| compound | space group | system | functional | remark | result | lab value |
|---|---|---|---|---|---|---|
| Sr2CaWN4 | Pmn21 | neutral N vacancy (site 1 of 3), 32-atom cell | DFT-r2SCAN | - | computed width of the largest electronic gap close to E_F 1.372 eV; computed HOMO-LUMO energy gap ΔE_HL 0.619 eV | - |
| hexagonal OY₃ | P6₃22 | neutral Vac_Y, 24-atom host supercell, Y-rich regime | DFT-HSE06 | doubtful: it includes the strain energy of another functional's geometry | defect formation enthalpy ΔH_f 1.83 eV | - |
| orthorhombic MoSe₃TeW | Pmm2 | neutral W_Mo (site 1 of 2), 24 atoms per supercell | DFT (LDA) | - | computed width of the largest electronic gap close to E_F 0.755 eV; computed HOMO-LUMO energy gap ΔE_HL 0.755 eV | - |
| orthorhombic ordered CdS₀.₅Te₀.₅(100) slab | Pmn2₁ | 8.7-Å-thick slab | Stillinger-Weber (force field) | - | E_surf 0.69 J/m² | - |
| tetragonal Co₄Ni | I4/m | - | DFT-r2SCAN | - | bulk modulus B 214 GPa | - |
| CaMgAsO4F | C2/c | Na substituting for Ca, 1 in 4 | DFT-r2SCAN | - | computed width of the largest electronic gap close to E_F 4.813 eV; computed HOMO-LUMO energy gap ΔE_HL 0.110 eV | - |
| CrZn6 | I4/mmm | In substituting for Zn (site 1 of 2), 1 in 24 | DFT-PBEsol | - | length of lattice vector a 5.257 Å; c-axis length 7.514 Å; mean dopant–neighbour distance over the 10 closest atoms 2.718 Å; relative change in volume per atom 1.661 % | - |
| hexagonal Bi₂GaZr₆ | P6̄2m | - | DFT-r2SCAN | - | formation energy from the elements -0.54 eV atom⁻¹ | - |
| hexagonal Co₁₂Ni₃Pd | P6̄m2 | - | PET-OMat-S (machine-learned potential) | - | C44 74.57 GPa; largest normal-mode wavenumber at the simulation cell's Brillouin-zone center 308.1 cm^-1; E_mix (ref. Co₃Ni and Co₃Pd, both P6̄m2) -0.948 meV/atom; ν_VRH 0.274; isotropic aggregate V_P 5.606 km/s; S-wave velocity of the polycrystalline material 3.130 km/s | - |
| Cs2WBr6 | Fm-3m | (110) surface, 11.2 Å film | HSE03 | doubtful | computed energy band gap 0.35 eV | - |
| trigonal RuSc₆Te₂ | P31m | I_Te, 1 in every 6 substituted | optPBE-vdW | doubtful: it includes the strain energy of another functional's geometry | energy of substitution 0.99 eV | - |
| wurtzite-derived Mg₂N₃P | - | - | DFT-HSE06 | - | length of lattice vector a 9.701 Å; lattice parameter b 5.641 Å; c-axis length 4.693 Å | a = 9.759, b = 5.635, c = 4.743 Å (diffraction, on the paper's own axes) |
| trigonal MoS₅Te₃W₃ | P3m1 | Se_Te (site 1 of 3), 1 in every 9 substituted | rVV10 | - | energy of substitution -0.88 eV | - |
| Ni5GaBi | P4/mmm | - | optB86b-vdW | - | density of states within about 0.4 eV of the Fermi energy 0.743 states/eV per atom | - |
| tetragonal Ge₂O₈TaY | I4̄m2 | - | SCAN | - | computed width of the largest electronic gap close to E_F 4.061 eV; computed HOMO-LUMO energy gap ΔE_HL 4.061 eV | - |
| majindeite (Mg₂Mo₃O₈) | - | Ge_O (next to 2 Mg and 2 Mo), 1 in every 16 substituted | r2SCAN-L | doubtful: the cell's symmetry or starting geometry may have kept it from a lower structure | density of states within about 0.4 eV of the Fermi energy 0.259 states/eV per atom | - |
| orthorhombic Co₅V(100) slab | Cmmm | 8.7-Å-thick slab | vdW-DF-cx | doubtful | density of states within about 0.2 eV of the Fermi energy 1.366 states/eV per atom; degree of spin polarisation around E_F -53.29 %; max. atomic spin moment m_s 1.550 Bohr magnetons | - |
| MgO₆Si₂Sn | - | ultrathin sheet | DFT-PBEsol | doubtful | electron affinity χ 0.95 eV | - |
| ω-titanium | - | Zn_Ti (11-fold site), 1 in every 36 substituted | DFT-PBEsol | - | density of states within about 0.4 eV of the Fermi energy 1.164 states/eV per atom | - |
| orthorhombic Ag₂GeSSe₂(100) slab | Cmc2₁ | 12.1-Å-thick slab | HISS | doubtful: this k-mesh is coarse for a metal | E_vac − E_VBM 6.30 eV | - |
| monoclinic HfMgO₇Ti₂ | C2 | F_O (site 1 of 4), 1 in every 21 substituted | DFT-HSE06 | - | length of lattice vector a 6.340 Å; lattice parameter b 8.864 Å; c-axis length 5.207 Å; mean dopant–neighbour distance over the 3 closest atoms 2.153 Å; relative change in volume per atom 0.851 % | - |
| orthorhombic BaCo₂Ga₃ | Cmcm | neutral Ga_Co, 24 atoms per supercell | MS-PBEl | - | density of states within about 0.4 eV of the Fermi energy 0.627 states/eV per atom | - |
| orthorhombic ordered Mg₀.₅Zn₀.₅O(100) slab | Pmma | 6.4-Å-thick slab | r2SCAN+D4 | - | E_surf 1.11 J/m² | - |
| CuZn3Ga | Cmcm | (110) surface, 8.1 Å film | vdW-DF-C09 | - | density of states within about 0.2 eV of the Fermi energy 0.314 states/eV per atom | - |